1. hexagonal SrInGaP2 (strontium indium gallium phosphide) (space group P63mc): r²SCAN average volume per atom 24 Å³/atom
2. orthorhombic LuSeF (space group Cmcm): r2SCAN+D4 average volume per atom 20 Å³/atom
3. tetragonal Cs2BaF4 (cesium barium fluoride) (space group I4/mmm): r2SCAN+rVV10 average volume per atom 27 Å³/atom
4. orthorhombic SrMgSi (strontium magnesium silicide) (space group Pnma): r²SCAN average volume per atom 25 Å³/atom
5. orthorhombic TlFeVS4 (thallium iron vanadium sulfide) (space group I222): GGA-PBEsol average volume per atom 23 Å³/atom
6. SrMgGe2O6 (space group C2/m): HSE average volume per atom 13 Å³/atom
7. trigonal ZrSnCl2 (zirconium tin chloride) (space group P-3m1): r2SCAN+rVV10 average volume per atom 24 Å³/atom
8. LaAlH6 (space group R-3m): r²SCAN average volume per atom 10 Å³/atom
9. rhombohedral Rb3AsSe4 (space group R3c): GGA-PBEsol average volume per atom 34 Å³/atom
10. orthorhombic cesium metaphosphate (space group Pnma): r2SCAN+rVV10 average volume per atom 19 Å³/atom
11. hexagonal Li3Sb (space group P63/mmc): r²SCAN average volume per atom 20 Å³/atom [experiment: volume = 19.88 Å³/atom (diffraction)]
12. monoclinic KB2F7 (space group C2): r2SCAN+rVV10 average volume per atom 14 Å³/atom
13. tetragonal Pb2C (lead carbide) (space group P42/mnm): rev-vdW-DF2 average volume per atom 24 Å³/atom
14. orthorhombic intermetallic BaSrGa2 (space group Amm2): r²SCAN average volume per atom 34 Å³/atom
15. NaTl(IO3)2 (space group R3): r²SCAN average volume per atom 17 Å³/atom
16. cubic lanthanum oxyfluoride (space group P-43m): r²SCAN average volume per atom 16 Å³/atom [experiment: LaOF (R-3m): volume = 15.96 Å³/atom (diffraction)]
17. hexagonal intermetallic Mg5CuHg3 (space group P63/mcm): r²SCAN average volume per atom 20 Å³/atom
18. monoclinic YMg2S3 (yttrium magnesium sulfide) (space group C2/m): r²SCAN average volume per atom 19 Å³/atom
19. triclinic CaBiHg2F7 (calcium bismuth mercury fluoride) (space group P1): r²SCAN average volume per atom 17 Å³/atom
20. cubic CuHf2S4 (copper hafnium sulfide) (space group Fd-3m): r²SCAN average volume per atom 20 Å³/atom
21. cubic intermetallic Li2PdIn (space group F-43m): LDA average volume per atom 15 Å³/atom
22. monoclinic PbSnI4 (lead tin iodide) (space group C2/m): rev-vdW-DF2 average volume per atom 42 Å³/atom
23. trigonal Mn2SnAs2 (manganese tin arsenide) (space group P-3m1): r2SCAN+rVV10 average volume per atom 22 Å³/atom
24. monoclinic phosphorus oxynitride (space group Cc): GGA-PBEsol average volume per atom 13 Å³/atom
25. tetragonal lithium calcium silicate (space group I-42m): r²SCAN average volume per atom 10 Å³/atom [experiment: volume = 10.33 Å³/atom (diffraction)]
26. tetragonal CsMgHF2 (space group P4/mmm): r2SCAN+rVV10 average volume per atom 15 Å³/atom
27. monoclinic Sc4O4(OH)3F (space group Pm): r²SCAN average volume per atom 11 Å³/atom
28. KNa4Sb4 (space group Immm): r2SCAN+rVV10 average volume per atom 27 Å³/atom
29. Rh2Ge3Te3 (space group R-3): r2SCAN+rVV10 average volume per atom 22 Å³/atom
30. tetragonal Na3CaNiGe (sodium calcium nickel germanide) (space group P4/nmm): r²SCAN average volume per atom 28 Å³/atom
31. tetragonal CaPdBN (space group P4/nmm): r²SCAN average volume per atom 13 Å³/atom
32. rhombohedral Ba2NCl (space group R-3m): r2SCAN+rVV10 average volume per atom 27 Å³/atom